Calculated properties

At the r2SCAN+rVV10, against HSE06's band edges level, interstitial N in MgHg2Cd2Se5 (I-4m2) shows a donor ionization energy ΔED from the conduction band edge of 0.52 eV and an ionization energy of the deepest defect level, measured from the nearer band edge of 0.46 eV.

At the DFT-r2SCAN level, thallium(III) phosphate (Cmcm) shows a shear modulus of elasticity of 36 GPa and a Young's modulus of 94 GPa.

At the DFT-r2SCAN level, K3PdHg2 (Pnma) shows a shear modulus of elasticity of 7 GPa and a Young's modulus of 17 GPa.

At the DFT-r2SCAN level, Zn in an interstitial position (Zn_i) in Ni7B3 (P63mc) (remark: with one B atom pushed out of its site, with the framework broken) shows an interstitial zinc binding energy of -2.20 eV.

According to r2SCAN+U, Lu7InW8O32 (C2) has a maximum local magnetic moment of 0.40 Bohr magnetons, a magnetic polarization J of 0.00 T and an energy change from FM to the most stable non-FM ordering of -4 meV per magnetic atom.

At the DFT-r2SCAN level, FeCo4Al3 (P4/mmm) shows a shear modulus of elasticity of 128 GPa and a Young's modulus of 315 GPa.

According to G0W0 with the Bethe-Salpeter equation (from r2SCAN), Lu2O2(O2) (C2/m) has a lowest G₀W₀-BSE excitation energy at Q = 0 of 4.99 eV and a calculated Eb of the optical-gap exciton of 1.54 eV.

At the DFT-r2SCAN level, the ThPt2Zn4 (2 1 0) surface (P42/mnm) shows a surface energy per unit area of 1.4 J/m2.

According to r2SCAN+U, a neutral O vacancy defect (VO) in Na2NiSiO4 (Pc) (oxygen chemical potential at its upper limit) has a ΔEf of 5.5 eV.

According to r2SCAN+rVV10, the (01-1) surface of LiMn(CO3)2 (P-1) (remark: about 1.4 eV less on a face of like energy) has an E_vac − E_CBM (semilocal DFT) of 5.50 eV and a semilocal ionization energy of 6.73 eV.

At the r2SCAN+rVV10 level, the BaPbO2 (0 0 1) surface (C2/c) shows an E_vac − E_CBM (semilocal DFT) of 1.31 eV and a semilocal ionization energy of 3.32 eV.

At the DFT-r2SCAN level, Fe3Pd8 (C2/m) shows an E_form of -0.2 eV/atom.

According to r2SCANh, nickel tungstate (P2/c) has a volume per atom of 11 Å³ per atom. As measured, NiWO4 (P2/c) has a volume of 10.65 Å³/atom (diffraction).

According to DFT-r2SCAN, Pr2CdSi2 (P4/mbm) has a mass density of 6.18 g/cm^3, an E_hull (compound itself excluded from the hull) of -19 meV atom⁻¹ and a density of states at the Fermi energy of 0.39 per eV per atom.

At the DFT-r2SCAN level, a neutral Se vacancy defect (VSe) in Hg3Al2Se6 (C2) shows a change in total cell magnetization due to one vacancy of 0.00 Bohr magnetons.

At the HSE06, of the electrons alone, at long wavelengths level, Ho3ScO6 (R-3) shows a birefringence of 0.020 and a refr. index of 1.911.

According to DFT-PBEsol, the ZrCu4Ag (1 1 0) surface (F-43m) has a work function φ of 4.5 eV.

According to r2SCAN+rVV10, the (114) surface of TiPt2Cu (I4/mmm) has a work function φ of 4.5 eV.

According to DFT-r2SCAN, FeIn17Mo3O36 (P1) (remark: the magnetic order is undecided) has a magnetic moment of 0.1 μ_B/atom.

According to DFT-r2SCAN, TiCoNi2 (P4/mmm) has a magnetic moment of 0.2 μ_B/atom.

At the DFT-HSE06 level, AgMgInSe3 (Cm) shows a calculated minimum direct band gap of 1.23 eV, a bandgap calculated with spin–orbit coupling (SOC) of 1.19 eV, a mass density of 4.84 g/cm^3 and an E_hull (compound itself excluded from the hull) of 18 meV atom⁻¹.

According to r2SCAN, against HSE06's band edges, a N atom occupying an O lattice site (NO) in Li2TaNbO6 (R3) has a classical capture barrier height in the configuration coordinate diagram of 0.70 eV and an acceptor-related emission peak energy of 1.87 eV.

According to DFT-HSE06, DyCuOSe (P4/nmm) (remark: 4f levels left out) has a calculated band gap of 2.4 eV.

At the r2SCAN+rVV10 level, Sc5MgAu6 (Immm) shows an E_form of -0.8 eV/atom.